HfCo<sub>3</sub>Si<sub>2</sub> (C2/m) by DFT-r2SCAN -> net magnetization 0.00 μB/atom
YZnAsO (P4/nmm) by HSE06 with spin-orbit coupling where it matters, at 300 K -> HSE06 hole DOS mass 0.70 mₑ
Ti<sub>5</sub>Nb<sub>2</sub>Mo<sub>5</sub> (C2/m), (010)-oriented surface by DFT-r2SCAN -> γ<sub>surf</sub> 2.41 J m-2
Zr<sub>5</sub>O<sub>2</sub> (C2/c), (22-1)-oriented surface by DFT-r2SCAN -> γ<sub>surf</sub> 1.79 J m-2
EuC<sub>2</sub> (I4/mmm) by DFT-r2SCAN -> degree of elongation of the equilibrium particle shape 1.38, Wulff shape flatness 1, fraction of the Wulff shape covered by the predominant {hkl} family 73 %, ⟨γ⟩_Wulff 0.61 J m-2, E<sub>f</sub> of a 5 nm nanoparticle -0.093 eV per atom, sphericity of the Wulff shape 0.80
Sr9Ge5 (P63/m) by DFT-r2SCAN -> G 19 GPa, E 47 GPa
BaGe<sub>4</sub>O<sub>9</sub> (P321) by r²SCAN, without spin-orbit coupling, averaged at 300 K, over all directions -> mean hole effective mass m<sub>h</sub>* 4.84 mₑ
Co<sub>2</sub>AlGe (Fm-3m) by DFT-r2SCAN -> G 97 GPa, E 249 GPa
Hf<sub>2</sub>ZnAl<sub>3</sub> (P6<sub>3</sub>/mmc) by DFT-r2SCAN -> formation energy -0.48 eV per atom
chalcopyrite CuGaS<sub>2</sub> (I-42d) by DD-r²SCANH with spin-orbit coupling -> computed band gap 2.29 eV [expt.: band gap = 2.43 eV (chalcopyrite, direct)]
DyTiGe (P4/nmm) by DFT-r2SCAN (remark: 4f moments left out) -> maximum on-site magnetic moment 0.74 μB, μ<sub>0M</sub> 0.09 T, abs(P(E<sub>F</sub>)) 31 %, energy of the lowest non-ferromagnetic order relative to the ferromagnetic state 6 meV per magnetic atom [expt.: ordered moment = 9.4 μB (for Dy, 2 K, neutron powder diffraction)]
AgHgBr<sub>3</sub> (Cmc2<sub>1</sub>) by DFT-HSE06 -> computed band gap 2.09 eV